Simulation summary

crystal; space group; case; functional; remark; result; expt.
Al4 W3; I4/mmm, no. 139; -; TM; -; density of states within about 0.2 eV of the Fermi level 0.654 states/eV per atom; -
Al1 Ni1 Pd1 Zr1; F-43m, no. 216; -; SevenNet-0 (machine-learned potential); -; energy of formation -0.68 eV per atom; -
Au3 In2 Sb5; R3m, no. 160; -; r²SCAN; without LO-TO splitting; top optical phonon 168 cm⁻¹; -
4Ha-TaSe2; -; -3% biaxial strain in the (0001) plane, other dimensions held; HSE06+D3(BJ); -; calculated band gap 0.00 eV; unstrained TaSe2 (phase not stated): band gap = 0 eV (a metal, no gap)
Ag2 Pd3 Pt3; C2/m, no. 12; -; r2SCAN+D3(BJ)-ATM; doubtful; energy of mixing from Pd3Ag and Pt3Ag in the Cmmm structure -10.22 meV/atom; -
In; Cmcm, no. 63; -; SevenNet-l3i5 (machine-learned potential); doubtful: it relaxed to a cell whose proportions differ from the given one's by over 8%; volume 27.8 Å³ per atom; In (I4/mmm): volume = 25.49 Å³/atom (diffraction)
O8 Ti1 Zr3; P-43m, no. 215; -1.6% biaxial strain in the (001) plane; PBEsol; without LO-TO splitting; top optical phonon 739 cm⁻¹; -
Mo6B3C; Amm2; -; rVV10; -; density of states within about 0.2 eV of the Fermi level 0.541 states/eV per atom; -
ZrCdGa2; P4/mmm; at 1.5 GPa; r²SCAN; -; lowest optical phonon at the zone centre (negative if imaginary) 113.2 cm⁻¹; -
Ni5 V1; C2/m, no. 12; +1.5% uniaxial strain along [001]; MEAM (force field); -; volume 11.7 Å³ per atom; -
As1 Au1 Si1; R3m, no. 160; +3% uniaxial strain along [11-20]; r2SCAN+SOC; -; "energy relative to the unstrained cell 6.061 meV/atom; uniaxial stress, positive in tension 2.798 GPa"; -
NbPdGe; P-6m2; -; SCAN; doubtful; mean Fermi velocity 3.372 10⁵ m/s; -
NbAl2C2; R-3m; -; HSE06; -; calculated band gap 0.00 eV; -
SrRuPb2O6; R-3; -; SevenNet-l3i5 (machine-learned potential); -; "elastic constant C44 33.38 GPa; Poisson's ratio (Hill average) 0.335; longitudinal speed of sound in a polycrystal 4.054 km/s; transverse speed of sound in a polycrystal 2.018 km/s; elastic Debye temperature 270.2 K"; -
Ca1 Cl6 Zr1; Fm-3m, no. 225; -; PBEsol; -; static permittivity 9.2; -
Ga1 In1 S2; Ima2, no. 46; -; OFR2; -; hole mass (harmonic mean over directions) 0.476 m_e; -
Mo2TaVC4; R-3m; on the lattice of Ti2TaVC4; SG4; -; calculated band gap 0.00 eV; -
I4 Mg1 Rb2; I4/mmm, no. 139; -; r2SCAN+D3(BJ)-ATM; -; energy of formation -1.70 eV per atom; -
2H-SiC; P6_3mc, no. 186; -1.5% uniaxial strain along [0001]; DD-RSH-CAM; -; calculated band gap 3.51 eV; unstrained SiC (2H, P63mc): band gap = 3.3 eV (298 K, indirect, approximate)
Al1 Ni2; I4/mmm, no. 139; on the lattice of Pt2Al; LDA; -; "density of states within about 0.2 eV of the Fermi level 0.726 states/eV per atom; mean Fermi velocity 3.780 10⁵ m/s"; -
Ge1 O4 Ti1; I-4m2, no. 119; -2% biaxial strain in the (001) plane; r²SCAN; -; "lowest optical phonon at the zone centre (negative if imaginary) 200.5 cm⁻¹; mean lattice thermal conductivity at 300 K 20.54 W/(m K); lattice thermal conductivity across the c axis at 300 K 23.89 W/(m K); lattice thermal conductivity along the c axis at 300 K 13.84 W/(m K); mean lattice thermal conductivity at 300 K with a single isotope of each element 20.87 W/(m K)"; -
Rb2CdF2Cl2; I4/mmm; at 6 GPa; PBEsol; -; static permittivity 5.7; -
YIn2GaN4; P3m1; -; PBEsol; -; volume 15.0 Å³ per atom; -
Nb4AlSnC2; P-6m2; -; SCAN+rVV10; -; density of states within about 0.2 eV of the Fermi level 0.433 states/eV per atom; -